compound  space group  system  functional  cell volume per atom [Å³ per atom]  measured
Nb2Zn  P4/nmm  -  HSE06  17.1  -
Co2AlSi2  P-3m1  +2% biaxial strain in the (0001) plane  LDA  12.2  -
Sr5CaAg4Zn2  C2/m  at 8 GPa  PBEsol  23.2  -
W3Fe5  P4/mmm  at 1.5 GPa  r²SCAN  13.0  -
SnSi5  C2/m  -  PBEsol  22.1  -
H2Hg2O3  P-3m1  -  rVV10  12.5  -
4H-SiC  -  started as P63mc  Tersoff (force field)  9.8  SiC (R3m): volume = 10.33 Å³/atom (diffraction)
ZnScIrPt  F-43m  -  HSE06  15.3  -
Ti5Ru3  P4/mmm  -  HISS  14.7  -
Ga4P3Bi  P-43m  -  PBEsol+D3  22.6  -
Y2CdCu  P4/mmm  -  HSE06  24.1  -
ordered Bi2Se0.5Te2.5  R-3m  +1.6% uniaxial strain along [1-100]  rVV10  35.2  -
CsCl-type LiAu  Pm-3m  1 + 1 superlattice  AM05  14.4  -
Ga2O3  R-3  -  PBEsol  10.2  Ga2O3 (C2/m): volume = 10.44 Å³/atom (273 K, diffraction)
GaAlNSb  R3m  -  HSE06  18.2  -
Cs2K3NaH4Br2  Amm2  -  PET-MAD-S 1.6+D3(BJ) (machine-learned potential)  31.7  -
Sr2CuO4  I4/mmm  -  SCAN+rVV10  12.9  -
RbKCaH4  I4mm  -  revTPSS  20.5  -
LiVF6  Fm-3m  -  r2SCAN+D3(BJ)-ATM  13.4  -
AgCu2Al  P-6m2  -  LDA  13.2  -
half-Heusler LiZnAs  F-43m  -  PBEsol  16.9  -
GaBNSb  P3m1  +1.2% biaxial strain in the (0001) plane  LDA  14.9  -
HfW2AlN4  P3m1  -  PBEsol  11.9  -
Sr4As2N  I4/mmm  -  PET-OMat-S (machine-learned potential)  28.8  -